Simulation summary

| Compound | Space group | System | Functional | Remark | Result | observed |
|---|---|---|---|---|---|---|
| InSbSe | Pnma | - | DD-RSH-CAM with spin-orbit coupling | - | calculated VBM–CBM gap 1.07 eV | - |
| TiRhAs | Pnma | (210) surface | DFT-r2SCAN | - | work function 4.37 eV | - |
| ZnBa₂O₃ | C2/c | Na at an interstitial site | the study of a defect (r²SCAN, against HSE06's band edges) | - | defect formation energy (DFE) with E_F at the center of the band gap, under defect-favoring growth conditions 1.27 eV; formation energy of the interstitial with the Fermi level at midgap, referenced to the pure element 1.02 eV | - |
| Ga₂CaO₄ | Pna2₁ | - | DFT-r2SCAN | - | ΔH_f -2.46 eV per atom | - |
| IrSrBa₂O₆ (010) surface | C2/m | - | DFT-r2SCAN | on (010), next to Ba, O and Sr | r2SCAN H₂* dissociation barrier 0.22 eV; H₂ dissociation barrier starting from the gas-phase molecule at the r2SCAN level 0.056 eV; DFT-r2SCAN energy of side-by-side H₂ dissociation products -0.91 eV; transition-state energy E_TS for dissociative adsorption of H₂ (r²SCAN) 0.06 eV | - |
| La3AgSnSe7 | P63 | - | DFT-HSE06 | - | magnetization M 0.00 μ_B/atom | - |
| BiInO4 | P2/c | - | DFT-r2SCAN | - | ρ 8.22 g/cc; signed distance to the hull of all other phases (positive above) 28 meV per atom; cohesive energy (E_coh) 3.97 eV per atom | - |
| Li7Ti7Nb5O30 | P3 | - | r²SCAN+rVV10 | - | calculated VBM–CBM gap 2.99 eV | - |
| SnAg₃Sr₂ | Pmc2₁ | - | DFT-r2SCAN | - | G 19 GPa; Young modulus 49 GPa | - |
| monoclinic Y₂O₃ | - | - | an optimally tuned hybrid with spin-orbit coupling | - | calculated VBM–CBM gap 6.40 eV | Y2O3 (bixbyite, Ia-3): band gap = 5.5 eV |
| SiSe | Cmc2₁ | - | evGW0 | - | calculated VBM–CBM gap 1.45 eV | - |
| wurtzite AlN | P63mc | - | a search for surface states (r²SCAN) | may differ on a face or cut of like energy | calculated intrusion of empty surface bands into the bulk gap 1.22 eV; calculated extent of occupied surface states into the band gap 0.39 eV; calculated total in-gap energy width of surface states 1.61 eV | - |
| In₃Ni₂Ca₃ (100) surface | C2/m | spin-unpolarized | DFT-r2SCAN | - | specific surface energy 0.64 J/m^2 | - |
| In7GaAs8 | F-43m | (110) surface | HSE06, as a correction to r²SCAN+rVV10 | - | HSE06 ionization potential 5.20 eV; HSE06 electron affinity of the most stable surface 4.61 eV | - |
| MoCaBaF₇ | P2₁/c | - | r²SCAN+U | the magnetic order is undecided | largest atom-resolved magnetic moment 1.73 μ_B; saturation magnetization 0.23 T; min(E_non-FM) − E_FM 0.0 meV per magnetic atom | - |
| La4Bi2O9 | P1 | Mn on Bi's site | the study of a defect (r²SCAN, against HSE06's band edges) | - | defect formation energy (DFE) with E_F at the center of the band gap, under defect-favoring growth conditions 0.48 eV | - |
| TlCl | Cmcm | - | optB86b-vdW | - | V/N 30.0 Å3/atom | TlCl (Pm-3m): volume = 29.68 Å³/atom (diffraction) |
| Gd₂C | R3̄m | - | r²SCAN+rVV10 | - | ρ 7.81 g/cc; signed distance to the hull of all other phases (positive above) -106 meV per atom; cohesive energy (E_coh) 5.78 eV per atom; DOS at the Fermi level 0.37 per eV per atom | - |
| Y4ScN4 | I4/m | - | DFT-r2SCAN | - | magnetization M 0.00 μ_B/atom | - |
| Zn₃TeS₂ | Imm2 | - | DFT-HSE06 | - | V/N 22.7 Å3/atom | - |
| Nb₂HfC₂ | Immm | - | DFT-r2SCAN | - | ΔH_f -0.75 eV per atom | - |
| La3Pt5 | P-62m | - | DFT-r2SCAN | - | G 31 GPa; Young modulus 86 GPa | - |
| Tm₂Te₅O₁₃ | P1̄ | - | DFT-HSE06 | 4f levels left out | calculated VBM–CBM gap 4.16 eV | - |
| CoB | Pnma | - | BEEF-vdW | - | ΔH_f -0.34 eV per atom | - |
| MnI₂ | P3̄m1 | - | optB86b-vdW | - | largest atom-resolved magnetic moment 4.39 μ_B; saturation magnetization 0.00 T; min(E_non-FM) − E_FM -21 meV per magnetic atom | ordered moment = 4.6 μB (hexagonal, for Mn, neutron diffraction) |
| Sc3BO6 | Pnma | (021) surface | HSE06, as a correction to r²SCAN+rVV10 | about 2.1 eV less on a face of like energy | HSE06 ionization potential 8.49 eV; HSE06 electron affinity of the most stable surface 2.31 eV | - |
| orthorhombic TiY₂O₅ | Pnma | Mg at an interstitial site | the study of a defect (r²SCAN, against HSE06's band edges) | - | defect formation energy (DFE) with E_F at the center of the band gap, under defect-favoring growth conditions -0.48 eV; formation energy of the interstitial with the Fermi level at midgap, referenced to the pure element -1.47 eV | - |
| double perovskite TaScBa₂O₆ | Fm3̄m | - | evGW0 from r²SCAN | - | smallest direct gap from eigenvalue self-consistent GW0 5.50 eV | band gap = 4.66 eV (powder, diffuse reflectance) |
| Ac₂O₃ | Ia3̄ | - | DFT-r2SCAN | - | magnetization M 0.00 μ_B/atom | - |
| MgB₄ | Pnma | - | AFQMC on cohesion (with the RPA's size correction) | - | AFQMC atomization energy per atom 5.25 eV per atom; relative correlation contribution to the cohesive energy 28 % | - |
| Al₄CoFe₃ | P4/mmm | spin-unpolarized | DFT-r2SCAN | - | ΔH_f -0.19 eV per atom | - |
| In₈Si₇O₂₈As | Cm | - | B3LYP | - | ΔH_f -2.26 eV per atom | - |